{"compound": "SrMg4Ge3", "space_group": "P4/mmm", "method": "HSE03", "calculated bandgap [eV]": 0.00}
{"compound": "CaMgN12", "space_group": "F222", "method": "HSE06", "calculated bandgap [eV]": 4.37}
{"compound": "Pt2Ag3", "space_group": "R-3m", "system": "(10-11) slab, 9.6 Å thick", "method": "r2SCAN", "calculated bandgap [eV]": 0.00}
{"compound": "MgZrRh", "space_group": "P4/nmm", "method": "PBEsol", "calculated bandgap [eV]": 0.00}
{"compound": "SrMgGaGe2", "space_group": "I-4m2", "system": "(100) surface, 8.6 Å film", "method": "HSE06", "calculated bandgap [eV]": 0.00}
{"compound": "PbHfO3", "space_group": "P2_1/m", "system": "(010) slab, 8.6 Å thick", "method": "HSEsol", "calculated bandgap [eV]": 3.96, "experiment": "bulk PbHfO3 (perovskite, Pbam): band gap 3.4 eV (optical measurement)"}
{"compound": "YScZnIn", "space_group": "P42/mmc", "method": "HSE06", "calculated bandgap [eV]": 0.00}
{"compound": "Mn3Fe3PtNi", "space_group": "P4mm", "method": "PBEsol+DMFT", "calculated bandgap [eV]": 0.00}
{"compound": "NiGaSi2O6", "space_group": "R3", "method": "LDA", "calculated bandgap [eV]": 0.00}
{"compound": "CuAgV2O6", "space_group": "Immm", "method": "mBEEF", "calculated bandgap [eV]": 0.00}
{"compound": "Ag2Al2STe3", "space_group": "P1", "method": "HSE12", "calculated bandgap [eV]": 2.40}
{"compound": "chalcopyrite CdGeP2", "method": "DD-RSH-CAM", "calculated bandgap [eV]": 1.57, "experiment": "band gap 1.72 eV"}
{"compound": "Fe3Al", "space_group": "I4/mmm", "system": "(100) slab, 6.0 Å thick", "method": "r2SCAN", "calculated bandgap [eV]": 0.00, "experiment": "bulk Fe3Al (Fm-3m): band gap 0 eV (metallic, no gap)"}
{"compound": "Ti2Co2Pd", "space_group": "P4/mbm", "system": "(100) surface, 10.1 Å film", "method": "HSE06", "calculated bandgap [eV]": 0.00}
{"compound": "LaRhGeO", "space_group": "P4/nmm", "system": "(100) slab, 4.1 Å thick", "method": "WC", "calculated bandgap [eV]": 0.00}
{"compound": "UAsS", "space_group": "P4/nmm", "system": "(100) slab, 3.8 Å thick", "method": "HISS", "calculated bandgap [eV]": 0.00, "experiment": "bulk UAsS (P4/nmm): band gap 0 eV (a metal, no gap)"}
{"compound": "MgPb2S2Se", "space_group": "P3m1", "system": "(11-20) slab, 8.1 Å thick", "method": "PBEsol", "calculated bandgap [eV]": 1.56}
{"compound": "Ca5Mg4Y", "space_group": "P4/mmm", "system": "(110) surface, 8.2 Å film", "method": "PBEsol", "calculated bandgap [eV]": 0.00}
{"compound": "Ge2Te", "space_group": "P2_1/m", "method": "HSE12s+SOC", "calculated bandgap [eV]": 0.00}
{"compound": "BaSr", "system": "(10-10) film, about 11 Å thick", "method": "HSEsol", "calculated bandgap [eV]": 0.00}
{"compound": "Al4Ir2CoNi", "space_group": "C2/m", "method": "r2SCAN", "calculated bandgap [eV]": 0.00}
{"compound": "ScBi2S4Cl", "space_group": "C2/m", "method": "HSE06", "calculated bandgap [eV]": 2.65}
{"compound": "Hf3N", "space_group": "P6_322", "system": "(11-20) slab, 11.0 Å thick", "method": "optPBE-vdW", "calculated bandgap [eV]": 0.00}
{"compound": "Bi4Se3S5", "space_group": "Cm", "method": "rev-vdW-DF2", "calculated bandgap [eV]": 0.83}